Computed values

At the SevenNet-l3i5 (machine-learned potential) level, InScSi2O7 [C2] shows an E_f of -2.70 eV per atom. According to PBEsol, C40 vanadium disilicide has an E_f of -0.58 eV per atom. Experimentally, VSi2 (P6222) has a formation enthalpy of -112 kJ/mol, or -0.388 eV per atom (give or take 0.021, by high-temperature calorimetry). According to r2SCAN, Mg2HfNbO6 [P4/mmm, #123] has an E_f of -2.56 eV per atom. At the PBE level, CuGaSeTe [I212121] (remark: doubtful: it includes the strain energy of another functional's geometry) shows an E_f of -0.36 eV per atom. At the MACE-MPA-0 (machine-learned potential) level, Cd6ZnS7 [I-4m2, #119] shows an E_f of -0.66 eV per atom. According to MACE-MPA-0 (machine-learned potential), NaPb2O6I [Fm-3m, #225] has an E_f of -1.08 eV per atom. According to revPBE, Pb3Ge3Si4 [Imm2, #44] (remark: doubtful: it includes the strain energy of another functional's geometry) has an E_f of 0.28 eV per atom. According to SevenNet-l3i5 (machine-learned potential), Ge2InBiTe5 [P-3m1, #164] (remark: doubtful: it includes the strain energy of another functional's geometry) has an E_f of -0.17 eV per atom. At the PBE+U level, CrVO3 [R3c, #161] shows an E_f of -2.44 eV per atom. According to PBE, FeMgO2 [C2/m, #12] (remark: not the ground state; doubtful: it includes the strain energy of another functional's geometry) has an E_f of -1.72 eV per atom. According to LDA, ordered AlAs0.75Sb0.25 [R3m, #160] (remark: doubtful: it includes the strain energy of another functional's geometry) has an E_f of -0.35 eV per atom. According to PBE, BiGe2SbTe5 [P3m1, #156] (remark: doubtful: it includes the strain energy of another functional's geometry) has an E_f of -0.14 eV per atom. According to SevenNet-0 (machine-learned potential), PdPtTe2 [P-3m1, #164] has an E_f of -0.35 eV per atom. At the LDA level, ordered Mg0.5Zn0.5O [P3m1, #156] shows an E_f of -2.38 eV per atom. According to PBE, Sm3NiGaS7 [P63] has an E_f of -1.77 eV per atom. According to PBE+rVV10L, a sheet of WZrTiS6 has an E_f of -1.08 eV per atom.